Computed values

monoclinic Ti3O5(OH)2 (C2/m) by HSEsol → theoretical minimum direct band gap 4.95 eV [expt.: Ti3O5(OH)2 (layered trititanate, C2/m): band gap 3.65 eV (nanostructure, UV-vis diffuse reflectance)]